First-principles data

[HSE] orthorhombic Zn₂SeTe (No. 31): calculated VBM–CBM gap = 1.7 eV; vs experiment: ZnSe0.5Te0.5 (alloy, F-43m): band gap 2.12 eV
[LAK] NbTi3O8 (Pmm2): calculated VBM–CBM gap = 0.0 eV
[rev-vdW-DF2] orthorhombic SnPbSSe (No. 38), -3% uniaxial strain along [100], other dimensions held: calculated VBM–CBM gap = 0.4 eV
[HSE06@PBE] rhombohedral Si₃GeO₈ (No. 148), +3% biaxial strain in the (0001) plane: calculated VBM–CBM gap = 3.6 eV
[B3LYP] cubic BAs (F-43m): calculated VBM–CBM gap = 2.6 eV; vs experiment: band gap 1.82 eV (cubic (zinc blende), single crystal, 300 K, UV-visible absorption)
[GGA-PBEsol] NbPtSi2 (P21/m), at 6 GPa: calculated VBM–CBM gap = 0.0 eV
[LAK] monoclinic GaInS₃ (No. 8): calculated VBM–CBM gap = 2.0 eV; vs experiment: GaInS3 (P61): band gap 2.73 eV (imaging spectroscopic ellipsometry)
[HSE] tetragonal Ti₂HfSr₃O₉ (No. 123), -1.6% biaxial strain in the (110) plane: calculated VBM–CBM gap = 3.3 eV
[DFT-LDA] Ge2SSe (Pmn21), +2.4% biaxial strain in the (010) plane, other dimensions held: calculated VBM–CBM gap = 0.9 eV; vs experiment: unstrained Ge2SSe (alloy, Pnma): band gap 1.28 eV (optical absorption)
[r²SCAN+D3(BJ)] cubic BiAs (No. 216): calculated VBM–CBM gap = 0.0 eV
[PBE0] trigonal GaLiS₂ (No. 156): calculated VBM–CBM gap = 2.4 eV; vs experiment: GaLiS2 (Pna21): band gap 4.15 eV
[HSE06@PBE] W3MoO12 (P4): calculated VBM–CBM gap = 2.1 eV